Computed values

According to GGA-PBE, δ-TiH2 (space group Fm-3m) (remark: without LO-TO splitting) has an ω_max(Γ) of 1290 1/cm.

At the GGA-PBEsol level, rhombohedral MgGeN2 (space group R3m) (+1.6% biaxial strain in the (0001) plane, other dimensions held) (remark: without LO-TO splitting) shows an ω_max(Γ) of 800 1/cm.

According to GGA-PBEsol, rock-salt ScN (+2.4% biaxial strain in the (001) plane) (remark: without LO-TO splitting) has an ω_max(Γ) of 349 1/cm. Experimentally, ScN (Fm-3m) has a highest zone-centre phonon of 340.7 cm⁻¹ (film, spectroscopic ellipsometry).

At the GGA-PBE level, cubic VO2 (space group Fm-3m) (remark: without LO-TO splitting) shows an ω_max(Γ) of 546 1/cm. Experiment gives VO2 (low-temperature phase, P21/c) a highest zone-centre phonon of 710 cm⁻¹ (infrared-active, E perpendicular to a_m, infrared spectroscopy).